Calculated properties

At the PBEsol level, orthorhombic Mg-In-Sn compound Mg3In2Sn3 in Immm shows a density of states within about 0.2 eV of the Fermi level of 0.415 states/eV per atom.

At the r2SCAN level, cubic Ca2ScBiO6 (calcium scandium bismuth oxide) in Fm-3m shows a computed band gap of 2.9 eV.

At the LDA level, cubic Mg3ZnS4 (magnesium zinc sulfide) in P-43m shows a volume of 21 Å³ per atom.

According to HSE06, monoclinic Sc-Hf-Zr-Al compound Sc2HfZr3Al6 in C2 (Imm2 order with 33% unlike pairs) has a computed band gap of 0.0 eV.

According to PBEsol, trigonal Zn4STe3 in P3m1 has a lattice constant a of 4.167 Å, a lattice constant c of 13.67 Å, a density of 5.465 g/cm³ and a mean distance to the nearest neighbour of 2.508 Å.

At the PBEsol level, rhombohedral BaAl2TiO6 (barium aluminum titanium oxide) in R-3 (R-3 order with 33% unlike pairs) shows an energy of formation of -3.0 eV per atom.

According to PET-OMat-S+D3(BJ) (machine-learned potential), monoclinic Mg2SiGeP2As2 in C2 (C2 order with 50% unlike pairs) has an energy of formation of -0.3 eV per atom.

At the r2SCAN level, orthorhombic TaRuSi (tantalum ruthenium silicide) in Pnma (on the lattice of TaCoSi) shows a density of states within about 0.4 eV of the Fermi level of 0.539 states/eV per atom.

At the PBEsol level, rhombohedral CsCdAs3O6 in R3 shows a volume of 20 Å³ per atom.

At the HISS level, triclinic C10H16N2O2 in P-1 shows a computed smallest direct gap of 4.587 eV.

According to OFR2, orthorhombic Ba2Sc2O5 (barium scandium oxide) in Pbam (at 6 GPa) has a volume of 15 Å³ per atom.

According to r2SCAN, tetragonal PbHg3Te4 (lead mercury telluride) in I-42m has a mean electron mass of 0.19 electron masses.

At the SevenNet-l3i5 (machine-learned potential) level, Al6P2AsSb3 in P3m1 shows an energy of formation of -0.3 eV per atom.

According to r2SCAN, LaNa3Se3 in R-3 has a volume of 29 Å³ per atom.

At the PBEsol level, hcp Co in P63/mmc shows a transverse speed of sound in a polycrystal of 3.557 km/s and an elastic Debye temperature of 542.8 K. In the lab, it shows a transverse speed of sound of 3037 m/s (hcp, polycrystal) and a Debye temperature of 380 K (resistivity).

At the EAM (force field) level, Fe2PtPd in Pmmm shows a volume of 13 Å³ per atom.

According to PBEsol, CaCu5AlGa in Cmcm has a density of states within about 0.4 eV of the Fermi level of 0.311 states/eV per atom.

According to HSE06+D3(BJ), 2H-TaS2 has an energy of formation of -1.3 eV per atom. When TaS2 (P63/mmc) is measured, the formation enthalpy is -354 kJ/mol, or -1.223 eV/atom (powder, Kubaschewski's thermochemical tables).

At the HSE06 level, SrCaS4 in P4/nbm shows an onset of strong absorption (10 per μm) of 4.017 eV, a reflectance at 589 nm of 15.96 %, a refractive index at 589 nm of 2.330, an extinction coefficient at 589 nm of 0.000, a refractive index at 193 nm of 2.724 and an extinction coefficient at 193 nm of 1.990.

According to vdW-DF-cx, orthorhombic Sr-Ni-In compound SrNiIn in Pnma (on the lattice of SrPtIn) has a density of states within about 0.4 eV of the Fermi level of 0.728 states/eV per atom.

According to PBEsol, orthorhombic La2SbSe in Imma has a density of states within about 0.4 eV of the Fermi level of 0.435 states/eV per atom and an energy relative to the P4/mmm order of -8.823 meV/atom.

According to rSCAN, cubic KVCl6 (potassium vanadium chloride) in F-43m (-2% uniaxial strain along [111]) has a computed band gap of 1.0 eV.

According to PBEsol, Sc2OS2 in P4/nmm (+2.4% biaxial strain in the (001) plane) has a computed band gap of 0.0 eV.

According to PBEsol, orthorhombic Rh-Ni-Pt-Al compound RhNiPt2Al4 in Imm2 has a volume of 13 Å³ per atom.

According to HSE06, cubic Y-Tl compound Y3Tl in Pm-3m has an energy of formation of -0.2 eV per atom.

According to PET-OMAD-S (machine-learned potential), hexagonal YGaGe (yttrium gallium germanide) in P6_3/mmc (remark: without LO-TO splitting) has a top optical phonon of 269 cm⁻¹.

At the MACE-MPA-0 (machine-learned potential) level, tetragonal V3NP in I4/mcm (remark: doubtful: the cell is unstable against strain in DFT) shows an elastic constant C11 of 365.1 GPa, an elastic constant C12 of 188.1 GPa, an elastic constant C13 of 189.7 GPa, an elastic constant C33 of 448.0 GPa and an elastic constant C44 of -18.07 GPa.

At the HSE06+D3(BJ) level, triclinic C4Br4S3 in P-1 shows a mean electron mass of 1.50 electron masses.

According to SevenNet-0 (machine-learned potential), tetragonal SnHgZnTe3 (tin mercury zinc telluride) in I4mm (at 1 GPa) has a volume of 28 Å³ per atom.

At the B3LYP level, wurtzite CdTe in P6_3mc (+1.6% biaxial strain in the (10-10) plane, other dimensions held) shows a computed smallest direct gap of 1.501 eV. Experiment gives CdTe (P63mc) a band gap of 1.47 eV (film, UV-Vis absorption).

At the HSE06 level, rhombohedral Bi2LaGaO6 (bismuth lanthanum gallium oxide) in R3 shows a computed band gap of 4.1 eV.

According to r2SCAN, K5CuO2Te in P4/mmm (remark: doubtful) has a hole mass (harmonic mean over directions) of 3.083 m_e.